Calculated properties

* Li6CSe [R-3m]: DFT (PBEsol) calculated minimum direct band gap 0.919 eV
* HO [P41212]: DFT (LDA) calculated minimum direct band gap 4.322 eV
* ZnO [P42/mnm], +2% uniaxial strain along [001]: HSE06@PBE calculated minimum direct band gap 2.522 eV; vs lab value: unstrained ZnO (P63mc): band gap = 3.2 eV (300 K)
* cubic SrTiO3 [Pm-3m], (111) in-plane biaxial strain of +1.5%: DFT (r2SCAN) calculated minimum direct band gap 2.495 eV; vs lab value: unstrained SrTiO3 (cubic perovskite, Pm-3m): smallest direct gap = 3.77 eV (single crystal, 300 K, spectroscopic ellipsometry)
* fluorite ZrO2: DFT (r2SCAN) calculated minimum direct band gap 4.269 eV; vs lab value: ZrO2 (monoclinic, P21/c): smallest direct gap = 5.3 eV (electron energy loss spectroscopy)
* SrSc2HfO6 [Imm2]: B3LYP calculated minimum direct band gap 5.909 eV
* InAlN2 [Pmn21]: HSE03 calculated minimum direct band gap 1.846 eV; vs lab value: Al0.5In0.5N (alloy, wurtzite, P63mc): optical gap = 2.56 eV (film, sputtered on sapphire, degenerate n-type 10^20-10^21 cm-3, Burstein-Moss shifted)
* BaSi6N8 [Imm2]: HSE06@PBE calculated minimum direct band gap 4.952 eV
* orthorhombic perovskite KNbO3, uniaxial [100] strain of -2%: GW (G0W0@LDA) calculated minimum direct band gap 5.018 eV
* GeTiO3 [Pm-3m]: DFT (PBEsol) calculated minimum direct band gap 2.073 eV
* TiO2(B) [C2/m], (001) in-plane biaxial strain of +2.4%: AM05 calculated minimum direct band gap 2.825 eV; vs lab value: unstrained TiO2 (anatase, I41/amd): smallest direct gap = 3.5 eV
* KBiZr2O6 [Pmm2], at 10 GPa: HSE06@PBE calculated minimum direct band gap 5.180 eV
* LaAgOS [P3m1]: DFT (PBE) calculated minimum direct band gap 0.349 eV
* InGa3N4 [P3m1], (0001) in-plane biaxial strain of +0.5%: PBE0@PBE calculated minimum direct band gap 2.270 eV; vs lab value: In0.25Ga0.75N (alloy, wurtzite, P63mc): band gap = 2.71 eV (film, spectroscopic ellipsometry)
* B2CS [R3m], external pressure of 4.5 GPa: HSE06@PBE calculated minimum direct band gap 4.077 eV
* SiO2 [C2221], (100) in-plane biaxial strain of -3%: DFT (r2SCAN) calculated minimum direct band gap 6.447 eV; vs lab value: unstrained SiO2 (P42/mnm): optical gap = 8.75 eV (single crystal, 290 K, optical absorption threshold)
* RbO4I [F-43m], at 1.5 GPa: AM05 calculated minimum direct band gap 1.742 eV
* hexagonal Na3Sb [P63/mmc], at 8 GPa: HSE06@PBE calculated minimum direct band gap 1.810 eV; vs lab value: Na3Sb (α, P63/mmc) at ambient pressure: band gap = 1.1 eV
* AgNbO2S [Ima2]: DFT (PBEsol) calculated minimum direct band gap 1.073 eV
* HfZrO4 [I41/a]: HSE06@PBE calculated minimum direct band gap 6.347 eV
* tetragonal PbTiO3 [P4mm]: DFT (PBEsol) calculated minimum direct band gap 2.197 eV
* Bi2OTe2 [P4/nmm]: HSE06@PBE calculated minimum direct band gap 1.032 eV
* Ba3In2O6 [I4/mmm]: optB86b-vdW calculated minimum direct band gap 1.478 eV
* NaAgClBr [R3m], (0001) in-plane biaxial strain of +1.5%: HSE06@PBE calculated minimum direct band gap 3.704 eV
* Al3PAs2 [P3m1], -0.5% biaxial strain in the (0001) plane: GW (G0W0@PBE) calculated minimum direct band gap 3.096 eV
* Sn2GeSi3N8 [C2], +1.6% equibiaxial strain in (001), other strain components zero: DFT (PBE) calculated minimum direct band gap 1.593 eV
* GeO2 [I-4m2], (100) in-plane biaxial strain of -1%: HSE06@PBE calculated minimum direct band gap 5.218 eV; vs lab value: unstrained GeO2 (rutile, P42/mnm): band gap = 4.68 eV (10 K, optical absorption)
* B3SbAs2 [Imm2]: PBE0@PBE calculated minimum direct band gap 2.696 eV
* BiAlO3 [R3m], +3% biaxial strain in the (0001) plane, other dimensions held: mBJ calculated minimum direct band gap 4.148 eV
* Na12Au2CuAgO8 [Amm2], (001) in-plane biaxial strain of -1%: r2SCAN+rVV10 calculated minimum direct band gap 1.746 eV
* ZrSe2 [P-3m1], external pressure of 3 GPa: hybrid DFT (HSE06) calculated minimum direct band gap 1.539 eV; vs lab value: ZrSe2 (P-3m1) at ambient pressure: smallest direct gap = 1.61 eV
* YSiGeNbO8 [I-4m2]: revTPSS calculated minimum direct band gap 3.125 eV